Calculated properties

compound & symmetry & experiment & method & remark & V/N [Å3/atom] \\
\hline
Ba$_2$IrMgO$_6$ & No. 225 & - & PBE & not the ground state & 13.7 \\
Au3AsSe3 & R3c & - & SevenNet-l3i5+D3(BJ) (machine-learned potential) & - & 22.7 \\
Ga$_2$V & No. 181 & - & PBEsol & - & 14.6 \\
ordered Hf$_{0.5}$Zr$_{0.5}$MnSi & No. 189 & - & PBE & - & 15.4 \\
WMoSSe3 & P3m1 & - & PBE+D3(BJ) & - & 19.1 \\
Pb$_3$Si$_3$Sn$_2$ & No. 156 & - & LDA & - & 26.8 \\
PbZnSiS4 & R3m & - & PBE+D3(BJ) & - & 22.2 \\
hafnium(IV) oxide (HfO$_2$) & No. 137 & HfO2 (P21/c): volume 11.53 Å³/atom (diffraction) & PET-OMat-S (machine-learned potential) & - & 11.2 \\